DFT results

When unstrained ZrO2 (P42/nmc) is measured, the volume is 11.16 Å³/atom (diffraction). DFT-PBEsol predicts that tetragonal ZrO2 (P4_2/nmc) (+2.4% biaxial strain in the (001) plane) has a volume per atom of 11.5 Å³ per atom. DFT-PBE predicts that trigonal Ga2PSb (P3m1) (-2% biaxial strain in the (0001) plane) has a volume per atom of 24.4 Å³ per atom. When AlSb (F-43m) is measured, the volume is 28.86 Å³/atom (diffraction). PET-OMAD-S+D3(BJ) (machine-learned potential) predicts that wurtzite AlSb (P63mc) has a volume per atom of 28.2 Å³ per atom. DFT (LDA) predicts that rhombohedral SnZnN2 (R3m) has a volume per atom of 13.2 Å³ per atom. SevenNet-0 (machine-learned potential) predicts that trigonal AlInCu2O4 (P-3m1) has a volume per atom of 12.2 Å³ per atom. DFT-PBE gives tetragonal CdPbCl4 (P4/mmm) a volume per atom of 26.5 Å³ per atom. PET-OMat-S (machine-learned potential) gives tetragonal Al9WTi2 (P4/mmm) (-2.4% uniaxial strain along [001]) a volume per atom of 15.5 Å³ per atom. SevenNet-0 (machine-learned potential) predicts that monoclinic Nb2Ta8B5 (C2/m) has a volume per atom of 15.0 Å³ per atom. DFT-r2SCAN gives monoclinic AlGaLi2O4 (C2/m) (+1% biaxial strain in the (001) plane) a volume per atom of 8.5 Å³ per atom. revPBE+U gives orthorhombic ZnMg3O4 (Cmmm) a volume per atom of 9.7 Å³ per atom. DFT-r2SCAN gives cubic SnZnAc2 (Fm-3m) (-1% biaxial strain in the (001) plane) a volume per atom of 32.2 Å³ per atom. DFT-r2SCAN gives orthorhombic Be3HgS2Se2 (Pmm2) a volume per atom of 18.4 Å³ per atom.